Calculated properties

Compound; Space group; System; Method; Result; expt.
InNbO4; P2/c; -; a search for surface states (r²SCAN); "calculated extension of empty surface states into the gap from the conduction band edge 0.07 eV; calculated intrusion of filled surface bands into the bulk gap 0.00 eV; calculated combined extension of occupied and unoccupied surface states into the gap 0.07 eV"; -
BaSiO3; R-3m; -; r²SCAN (on a learned potential's structures, which DFT didn't relax again where its forces were small, with any size correction from that potential's own relaxations); diffusion barrier of interstitial copper along the most favourable path 1.64 eV; -
OsTaZr; Imma, orthorhombic; (001) face; r²SCAN; surface energy per unit area 2.92 J/m²; -
Ti₃C; Immm, orthorhombic; isolated In impurity; r²SCAN; "solution enthalpy ΔH_sol of indium 1.13 eV; enthalpy of solution of In at saturation 2.10 eV; ΔV_rel(In) 2.0 Å³"; -
Zr₃O; R32, rhombohedral; -; r²SCAN; "elongation of the Wulff shape 1.05; flatness of the equilibrium crystal shape 1; mean surface energy of the equilibrium morphology 1.86 J/m²; energy of formation of a 5 nm nanocrystal -1.256 eV/atom; Wulff crystal sphericity 0.95"; -
Zn₆Mg₅; Cmmm, orthorhombic; -; r²SCAN; magnetic moment 0.00 μB per atom; -
CdMgSeS; Pna2₁, orthorhombic; -; r²SCAN; magnetic moment 0.00 μB per atom; -
HfGeO₄; I4₁/amd, tetragonal; -; r²SCAN; average volume per atom 11.6 Å3/atom; HfGeO4 (I41/a): volume 10.34 Å³/atom (diffraction)